WC predicts that chalcopyrite CuAlSe2 in I-42d has a calculated largest spacing between adjacent energy levels near the Fermi level of 0.841 eV and a calculated highest occupied to lowest unoccupied eigenvalue gap of 0.841 eV. Experiment gives it a band gap of 2.74 eV (single crystal, 77 K, photoreflectance A exciton).

HSEsol+SOC gives anti-K2NiF4-type Bi2Ca4O a calculated largest spacing between adjacent energy levels near the Fermi level of 0.856 eV and a calculated highest occupied to lowest unoccupied eigenvalue gap of 0.856 eV.